CuCrO2 (P63/mmc) was studied in r2SCAN+U, where its formation energy equals -1.76 eV/atom. Experimentally, CuCrO2 (delafossite 3R, R-3m) has a formation enthalpy of -670.8 kJ/mol (powder, 298 K, third-law analysis of literature emf data with measured heat capacity).
Within r2SCAN+rVV10, a (10-1)-oriented surface of AlSiO4H phase Egg is found to have an ionization potential of 7.66 eV.
Sn3Mn2O8 (P63mc) was studied in HSE06, where its computed band gap equals 1.73 eV.
Within r2SCAN+rVV10, RbTe4 (P21/c) is found to have a volume of 38.9 Å³/atom.
V2MgO5 (Cmcm) was studied in r2SCAN+U, where its bulk modulus equals 111 GPa.
A (111)-oriented surface of BiCs3 (Fm-3m) was studied in r2SCAN (remark: may be polar), where its surface energy equals 0.23 J/m2.
Within r2SCAN, Li2Mn4N3 (P21/c) is found to have a magnetic moment of 0.00 μB/atom.
NiSbO4 (I41md) was studied in r2SCAN, where its magnetic moment equals 0.17 μB/atom.
Within diffusion Monte Carlo on cohesion (with LDA's fixed nodes), Al3NaSi3O11 (Cc) is found to have a cohesive energy by diffusion Monte Carlo of 6.22 eV per atom.
MnSe2O5 (C2/c) was studied in r2SCAN+U, where its density equals 4.27 g/cm³ and its energy above competing phases equals -18 meV/atom. When MnSe2O5 (ZnSe2O5 type, Pbcn) is measured, the density is 4.2 g/cm³ (single crystal).
Mg5SeS4 (I4/mmm) was studied in HSE06, where its computed band gap equals 3.53 eV.
Within r2SCAN, the (120) surface of Ag2PbGeS4 (Ama2) (remark: perhaps lowered by a distortion) is found to have a surface energy of 0.34 J/m2.
Cd2Sr3Sb4 (C2/m) was studied in r2SCAN, where its volume equals 32.0 Å³/atom.
CoNbB3 (Cmcm) was studied in PBEsol, where its shear modulus equals 208 GPa and its Young's modulus equals 510 GPa.
Within GW (G0W0 from r2SCAN), GaZn3AgS5 (C2221) (start: r²SCAN) is found to have a computed band gap of 2.96 eV.
In2Nb3C (P4132) was studied in PBEsol+DMFT at 600 K with a fixed double counting, paramagnetic, where its paramagnet's gap by DMFT equals 0.0 eV, its mass enhancement by DMFT equals 1.10, its electronic heat capacity coefficient γ by DMFT, per formula unit equals 4.5 mJ/(mol K²), its largest instantaneous local moment along one axis by DMFT equals 1.71 μB and its paramagnet's largest lasting local moment along one axis by DMFT equals 0.00 μB.
Within r2SCAN+rVV10, ordered Mg0.5Cd0.25Zn0.25S (I-42m) is found to have a density of 3.31 g/cm³, an energy above competing phases of 36 meV/atom and a cohesive energy of 3.62 eV/atom.
Within HSE06, Ag3PS4 (Pmn21) is found to have a volume of 22.0 Å³/atom. Experiment gives it a volume of 21.32 Å³/atom (diffraction).
Within r2SCAN, α-Zn2V2O7 (C2/c) is found to have a shear modulus of 32 GPa and a Young's modulus of 81 GPa.
Al4Fe3 (I4/mmm) was studied in r2SCAN+DMFT at 600 K with a fixed double counting, paramagnetic, where its paramagnet's gap by DMFT equals 0.0 eV, its largest instantaneous local moment along one axis by DMFT equals 1.96 μB and its lasting local moment by DMFT equals 1.11 μB.
A (0001)-oriented surface of CdI2-type HfS2 was studied in r2SCAN+rVV10, where its ionization potential equals 6.68 eV.
Within r2SCAN+U, VSnO2 (C2/m) (remark: the magnetic order is undecided) is found to have a magnetic moment of 0.00 μB/atom.
Within r2SCAN, Fe4Ta4Si7 (I4/mmm) is found to have a formation energy of -0.47 eV/atom.
A (110)-oriented surface of ordered TiIn0.8Al0.2 (P4/mmm) was studied in r2SCAN, where its surface energy equals 1.28 J/m2.
Within the RPA on a reaction (on r2SCAN's orbitals, with some energies from r2SCAN), MnMgGe (P4/nmm) (remark: with the correction of another form of a product) is found to have an energy given off on taking up N2 by the RPA of 2.88 eV per molecule.
Within r2SCAN+U, CrNaF4 (P21/c) is found to have a density of 3.37 g/cm³ and an energy above competing phases of -8 meV/atom.
Ni3Sr4O9 (P321) was studied in r2SCAN (remark: the magnetic order is undecided), where its largest atomic moment equals 1.62 μB, its magnetisation equals 0.04 T and its lead of parallel spins over the best other order equals 0.0 meV per magnetic atom.
Ba2B10O17 (P-1) was studied in diffusion Monte Carlo on cohesion (with LDA's fixed nodes, against r2SCAN), where its correction by diffusion Monte Carlo to the cohesive energy equals -0.05 eV per atom.
Within r2SCAN, InY2 (P63/mmc) is found to have a bulk modulus of 57 GPa.
Within r2SCAN+rVV10, forsterite (Mg2SiO4) is found to have a formation energy of -3.13 eV/atom. Measurements on Mg2SiO4 (Pnma) find a formation enthalpy of -2178 kJ/mol (forsterite, 298 K).
NbNaS6 (Cc) was studied in AMSET (on r2SCAN's bands), where its mobility of electrons in the cell equals 2.1 cm²/(V s) and its mobility of holes in the cell equals 2.8 cm²/(V s).
Within r2SCAN, PtTi3N (R-3c) is found to have a volume of 13.6 Å³/atom.